## Cs2TlAlCl6 (space group Fm-3m), -0.75% biaxial strain in the (111) plane
PBEsol results
remark: doubtful
CBM effective mass: 0.41 m₀

## CuNbO3 (space group P21/c)
HSE06 results
theoretical Eg (direct): 1.971 eV
median optical excitation energy: 6.014 eV
lab value: CuNbO3 (C2/m): smallest direct gap 2.09 eV (powder, diffuse reflectance)

## Ti4C2AsSe (space group P-6m2, #187)
HSE06 results
mean density of states in a window of roughly ±0.2 eV centred on EF: 0.295 states/eV per atom

## AlInZnZr (space group Pmmm, #47)
r2SCAN results
enthalpy of formation: -0.42 eV per atom

## gallium arsenate (space group C222_1, #20)
SCAN0 results
theoretical Eg (direct): 6.668 eV

## MoW4Nb (space group C2/m, #12)
MACE-MPA-0 (machine-learned potential) results
enthalpy of formation: -0.05 eV per atom

## NbTiSb (space group P4/nmm, #129)
AM05 results
mean density of states in a window of roughly ±0.2 eV centred on EF: 0.613 states/eV per atom

## MnCrW2 (space group Fm-3m, #225)
SOGGA11 results
volume: 13.9 Å³ per atom

## BiOsCa2O6 (space group R-3, #148)
LDA results
largest on-site spin moment: 1.695 μ_B

## carbon dioxide (space group Pbcn, #60), at p = 1 GPa
LDA results
CBM effective mass: 0.74 m₀

## GeSi5 (space group P-3m1), +1% uniaxial strain along [0001]
r2SCAN results
mean strain normal to the load axis: -0.152 %

## Sn4LiPt3Sr2 (space group P-4m2, #115)
SOGGA results
theoretical Eg: 0.00 eV